Calculated properties

1. MgCo2Zn3Si2 (P3m1): OFR2 (remark: doubtful: it includes the strain energy of another functional's geometry) heat of formation -0.24 eV atom⁻¹
2. ReSnTeS2Se (Cm), +3% biaxial strain in the (010) plane, other dimensions held: HSE computed E_gap 0.00 eV
3. NiAg2Cu2Ir2 (P1), P1 ordered phase, 46% dissimilar pairs: r²SCAN N(E) within ~0.4 eV of EF 0.806 states/eV per atom, energy relative to the Cm ordering with 82% unlike pairs -107.3 meV atom⁻¹
4. SnCN2 (P6_3/mmc): r²SCAN volume 16.4 Å³ per atom
5. CaOF (C2/m), (001)-plane biaxial strain: +2.4%: HSE effective mass of electrons 0.95 m_0
6. Mo6Ru7 (R-3m): GGA-PBEsol B0 302 GPa
7. YNiZn4 (F-43m): r2SCAN+rVV10 heat of formation -0.20 eV atom⁻¹
8. monoclinic lanthanum orthoniobate, strained +2.25% in shear between [100] and [010]: r²SCAN computed E_gap 4.33 eV; vs measured: LaNbO4 (C2/c): optical gap = 4.35 eV (from a fit that allows for excitons, at an unstated temperature, by diffuse reflectance, on a powder)
9. C4H4Cl2 (P-1): evGW@r2SCAN computed Eg (direct) 6.350 eV
10. PbSn2Be2Te5 (I4mm): PET-OMat-S (machine-learned potential) heat of formation -0.04 eV atom⁻¹
11. SrZrSe3 (strontium zirconium selenide) (Pnma), uniaxial strain ε = +1% along [001]: r²SCAN hole effective mass (harmonic mean over directions) 0.417 m_0, strain energy Es 0.448 meV atom⁻¹, uniaxial tensile stress (negative in compression) 0.568 GPa
12. Y2W (I4/mmm), at 4 GPa: r²SCAN softest optical mode frequency at q = 0 (negative if unstable) 103.0 cm^-1